La₆Cu₂SiGeSe₁₄ (P3) / DFT-HSE06 / volume: 26 Å³/atom
SrCr2C2 (I4/mmm) / DFT-r2SCAN / volume: 15 Å³/atom
Be₂Cd₂HgS₅ (R3m) / DFT-r2SCAN / volume: 21 Å³/atom
LaTaO₄ (Cmc2₁), -3% isotropic strain within the (100) plane / SG4 / volume: 13 Å³/atom; vs experiment: unstrained LaTaO4 (Cmc21): volume 13.70 Å³/atom (diffraction)